First-principles data

cubic Al3 Ba2 Ga3 O12 Sr2 Te1 [P23, cubic] by r2SCAN -> theoretical energy gap 2.87 eV
Be2PN3 [Pnma] by r2SCAN -> formation energy from the elements -1.15 eV per atom
rhombohedral Mg1 O12 W6 [R3̄, rhombohedral], temperature: 300, grain: 50 by r2SCAN -> phonon thermal conductivity along the c axis at 300 K from r2SCAN Boltzmann transport calculations 12.56 W m⁻¹ K⁻¹, fraction of bulk lattice thermal conductivity retained at a grain size of 50 nm at 300 K (r2SCAN) 31 %
cubic Mo1 N4 Sc3 [Pm3̄m, cubic] by r2SCAN -> formation energy from the elements -1.74 eV per atom
CsPdH3 [Immm], (015) surface by r2SCAN+rVV10 -> E_surf 0.26 J/m²
tetragonal As1 O6 Sb1 Zn1 [P4₂nm, tetragonal] by r2SCAN -> magnetic moment per atom 0.00 Bohr magnetons per atom
cubic C1 F8 Si1 [P4̄3m, cubic] by the Bethe-Salpeter equation for an X-ray absorption spectrum (on r2SCAN's bands) -> BSE absorption cross-section at the first C K-edge peak 35.6 Mb
tetragonal O1 Ta4 (111) surface [I4/mmm, tetragonal] by PBEsol -> E_surf 2.21 J/m²
monoclinic Mn1 O5 Y2 (310) surface [C2/m, monoclinic] by PBEsol -> E_surf 1.33 J/m²
A15 Nb₃Ga [Pm3̄n, cubic] by r2SCAN, intrinsic part, bands filled at 300 K -> σSH (r2SCAN) -315 ħ/e S/cm, σSH (r2SCAN, spin ∥ spin current) 0 ħ/e S/cm
orthorhombic lanthanum chromite [Pnma, orthorhombic] by r2SCAN -> bulk elastic modulus 186 GPa; vs experiment: bulk modulus 188 GPa (high-pressure neutron powder diffraction at room temperature)
ZrCu6Ga6 [Immm], (101) surface by r2SCAN -> E_surf 1.38 J/m²
tetragonal Ga1 K4 Na1 O14 V4 [P4̄, tetragonal] by r2SCAN+U -> magnetic moment per atom 0.00 Bohr magnetons per atom
tetragonal Si4 Ta1 W1 (111) surface [P4/nmm, tetragonal] by r2SCAN -> E_surf 2.49 J/m²
rhombohedral Al1 Ga1 Ge2 Si4 Te2 [R3̄m, rhombohedral] by r2SCAN+rVV10 -> theoretical energy gap 0.80 eV
monoclinic Co3 Mn5 O16 [Cm, monoclinic] by Boltzmann equation in r2SCAN+U (remark: without scattering by spins) -> ratio of maximum to minimum directional lattice thermal conductivity at 300 K from the Boltzmann transport equation with r2SCAN+U 1.22, lattice thermal conductivity along the least conductive direction at 300 K (BTE, r2SCAN+U) 32.56 W m⁻¹ K⁻¹, average κ_lat (r2SCAN+U, 300 K) 36.7 W m⁻¹ K⁻¹